thallium bismuth disulfide in R$\bar{3}$m by PBEsol → volume 26 Å³/atom; vs observed: volume = 26.59 Å³/atom (295 K, diffraction)